At the HSE06 level, PtCuSbS₂ [Cmc2₁] shows a calculated least direct gap of 1.03 eV and a calculated band gap with spin-orbit coupling of 0.40 eV. According to HSE06, wurtz-stannite CdAg₂GeS₄ has a calculated least direct gap of 1.79 eV and a calculated band gap with spin-orbit coupling of 1.78 eV. As measured, CdAg2GeS4 (orthorhombic, Pna2_1, Pna21) has a band gap of 2.32 eV. As measured, CdAg2GeS4 (Pna21) has a band gap of 2.32 eV (UV/vis/NIR diffuse reflectance). According to HSE06+D3, PbCaI₄ [C2/m] has a calculated least direct gap of 3.48 eV, a calculated band gap with spin-orbit coupling of 2.61 eV, a density of 5.32 g/cm³ and an energy above competing phases of 1 meV/atom. According to r2SCAN+U+rVV10, CaFe2O4 [Cmcm] has a calculated least direct gap of 2.33 eV. In experiments on CaFe2O4 (Pnma), the band gap is 1.9 eV (p-type). According to HSE06, Mg₃Te₂Se [Cc] has a calculated least direct gap of 3.15 eV, a calculated band gap with spin-orbit coupling of 2.93 eV, a density of 3.62 g/cm³ and an energy above competing phases of 13 meV/atom. According to HSE06, hexagonal WSi₂ has a calculated least direct gap of 1.14 eV. At the HSE06 level, Ga₂Li₂GeS₆ [Fdd2] shows a calculated least direct gap of 3.78 eV and a calculated band gap with spin-orbit coupling of 3.72 eV. Experiment gives Ga2Li2GeS6 (Fdd2) a band gap of 3.65 eV. At the HSE06 level, CdAs₂ [I4₁22] shows a calculated least direct gap of 1.50 eV and a calculated band gap with spin-orbit coupling of 0.93 eV. In the lab, it shows a band gap of 1.0 eV (tetragonal). According to HSE06, BeHgS₂ [I-42d] has a calculated least direct gap of 2.53 eV. At the HSE06 level, ZrGd₂O₅ [P2₁/c] shows a calculated least direct gap of 5.53 eV, a density of 7.30 g/cm³ and an energy above competing phases of 39 meV/atom. At the HSE06 level, AuIn5Se8 [P-42m] shows a calculated least direct gap of 0.97 eV. At the r2SCAN+rVV10 level, Zn₂Cd₃TeSe₄ [Imm2] shows a calculated least direct gap of 0.83 eV. At the HSE06 level, Zn₂HgTe₃ [Cc] shows a calculated least direct gap of 1.43 eV and a calculated band gap with spin-orbit coupling of 1.13 eV. At the HSE06 level, BeHg₂Te₃ [Cmc2₁] shows a calculated least direct gap of 1.22 eV. At the HSE06 level, double perovskite Ba2MnMoO6 [Fm-3m] shows a calculated least direct gap of 2.27 eV. According to HSE06, Cu₂GeSe₂S [Cc] has a calculated least direct gap of 0.66 eV. According to HSE06, Sr₆CaHfB₆O₁₈ [R-3] has a calculated least direct gap of 6.50 eV and a calculated band gap with spin-orbit coupling of 6.45 eV. According to HSE06, Pr2Mo3O12 [C2/c] (remark: 4f levels left out) has a calculated least direct gap of 5.01 eV. According to HSE06, BiSbTeSe₂ [R3m] has a calculated least direct gap of 0.59 eV. In the lab, BiSbTeSe2 (tetradymite solid solution, R-3m) shows a band gap of 0.3 eV (77 K, scanning tunneling spectroscopy). According to HSE06, Na2Ba6Si4O15 [P21/c] has a calculated least direct gap of 6.02 eV. At the r2SCAN level, ScRbO₂ [P6₃/mmc] shows a calculated least direct gap of 4.44 eV. At the HSE06 level, YLa₃O₆ [R-3] shows a calculated least direct gap of 5.38 eV and a calculated band gap with spin-orbit coupling of 5.37 eV. According to HSE06, CuHg2BS4 [I-4] has a calculated least direct gap of 1.25 eV and a calculated band gap with spin-orbit coupling of 1.26 eV. According to HSE06, ordered NaBr₀.₅Cl₀.₅ [R-3m] has a calculated least direct gap of 5.60 eV.